Calculated properties

Experimentally, unstrained BN (F-43m) has a volume of 5.91 Å³/atom (diffraction). DFT (PBEsol) gives w-BN (uniaxial [1-100] strain of -2.4%) a V/N of 5.8 A^3/atom.